DFT results

r2SCAN+U predicts that NaScCrF₆ (sodium scandium chromium fluoride) [Pc] (remark: the magnetic order is undecided) has a largest atomic moment of 3.14 μB, a magnetisation of 0.39 T and a lead of parallel spins over the best other order of 0.0 meV per magnetic atom.

r2SCANh predicts that VOF [Pmn21] has a calculated least direct gap of 1.67 eV and a density of 4.38 g/cm³. In experiments on VOF (rutile, P42/mnm), the density is 4.41 g/cm³ (X-ray density, X-ray cell).

r2SCAN+U gives nickel ferrite (NiFe₂O₄) [Pmma] a density of 5.23 g/cm³. In the lab, NiFe2O4 (trevorite, spinel, Fd-3m) shows a density of 5.165 g/cm³ (natural mineral).

r2SCAN gives La2WN2 [P4/nmm] a net magnetic moment of 0.00 μB/atom.

r2SCAN+rVV10 gives NbSCl₃ [P1̄] a density of 3.04 g/cm³ and a cohesive energy of 4.18 eV/atom.

r2SCAN gives Rb₂AuRhCl₆ (rubidium gold rhodium chloride) [Fm3̄m] a volume of 25.2 Å³/atom.

r2SCAN+U predicts that Ba₂NiMnO₆ (barium nickel manganese oxide) [Fm3̄m] has a formation energy of -2.03 eV/atom.

r2SCAN+U gives CrVO₃ (chromium vanadium oxide) [P2₁/c] a net magnetic moment of 0.00 μB/atom.

r2SCAN+rVV10 predicts that Sc2CI2 [P-3m1] has a net magnetic moment of 0.00 μB/atom.

r2SCAN gives NaCrTe₂ (sodium chromium telluride) [R3̄m] a calculated band gap of 0.48 eV.

r2SCAN predicts that ScNbFeB₂ (scandium niobium iron boride) [Cmmm] has a formation energy of -0.51 eV/atom.

PBE gives GdLu₃S₆ (gadolinium lutetium sulfide) [R3] a formation energy of -2.02 eV/atom.

r2SCAN gives sodium molybdate (Na₂MoO₄) [Pc] a volume of 18.6 Å³/atom. In the lab, Na2MoO4 (Fd-3m) shows a volume of 13.50 Å³/atom (298 K, diffraction).

PBE predicts that Rb2Sn2O3 [C2/m] has a volume of 24.6 Å³/atom. When Rb2Sn2O3 (R-3m) is measured, the volume is 23.07 Å³/atom (diffraction).

the Bethe-Salpeter equation (on r2SCAN's bands, from HSE06's gap) predicts that potassium molybdate (K₂MoO₄) [Fd3̄m] (gap: HSE06) has a photon energy of the first bright exciton (counted from HSE06's gap) of 3.32 eV.

HSEsol gives LiTl₂AgTe₄ (lithium thallium silver telluride) [I4̄2m] a net magnetic moment of 0.00 μB/atom.